DFT results

[PBE+D3(BJ)] Na3Cl2Br in P-6m2, (11-20) surface, 6.0 Å film: ionization energy = 6.23 eV
[DFT-HSE06] lanthanum dititanate in Cmc21, Ga-for-Ti substitution (site 2 of 2), substitution level 1/8: calculated widest gap near the Fermi level = 3.258 eV, calculated gap between filled and empty levels = 1.196 eV, net spin moment of the cell = 1 μB, largest spin moment on one atom = 0.556 μB; vs lab value: undoped La2Ti2O7 (monoclinic perovskite, P21): band gap = 3.8 eV
[DFT-PBEsol] A15 Nb3Si: formation energy = -0.42 eV/atom
[PET-OMAD-S (machine-learned potential)] Zr2N2S in P63/mmc: volume = 14.2 Å³/atom; vs lab value: volume = 14.47 Å³/atom (diffraction)
[DFT-PBEsol] PtPdTe4 in P21/c, (001) face, t_film = 10.0 Å: work function = 4.55 eV
[DFT-PBE] rock-salt sodium hydride: volume = 14.2 Å³/atom; vs lab value: volume = 14.53 Å³/atom (diffraction)
[RPBE] B1 lithium chloride, (110) face, t_film = 20.0 Å (remark: doubtful: it includes the strain energy of another functional's geometry): surface energy = 0.28 J/m2
[PET-OMat-S (machine-learned potential)] CoCuGaAs in Pmn21, (010) face, t_film = 11.5 Å: surface energy = 1.38 J/m2
[DFT-r2SCAN] K2MgZnF6 in Fm-3m, Tl-for-Mg substitution, dopant: Tl, 14.3%: net spin moment of the cell = 1 μB, largest spin moment on one atom = 0.195 μB
[MACE-MPA-0 (machine-learned potential)] GaAl2BN4 in Aem2: volume = 9.6 Å³/atom
[DFT-r2SCAN] IrSi2, (111) slab, ~10 Å thick, outermost Si replaced by Ge (remark: doubtful): work function = 4.74 eV
[PET-OMAD-S (machine-learned potential)] In3As2Sb in I-4m2, neutral As interstitial, 30-atom cell, from the pure elements: formation energy = 2.04 eV
[rev-vdW-DF2] Ir2Pd in I4/mmm, neutral Ir-site vacancy, 27-atom supercell: density of states within about 0.4 eV of the Fermi level = 1.215 states/eV per atom
[DFT-PBE] PbSnSeTe in R3m, (11-20) surface, 4.5 Å film: ionization energy = 4.73 eV
[PET-MAD-S 1.6 (machine-learned potential)] Sn2Si3GeN8 in Pm: longitudinal speed of sound in a polycrystal = 7.233 km/s, transverse speed of sound in a polycrystal = 3.959 km/s, elastic Debye temperature = 566.6 K
[rev-vdW-DF2] iron(II) selenide in P4/nmm, Sb-for-Se substitution, dopant: Sb, 25% (remark: doubtful: the cells may be in different spin or electronic states, so their differences needn't come from the stated change): lattice constant a = 3.599 Å, lattice constant c = 5.809 Å, change in volume per atom = 3.612 %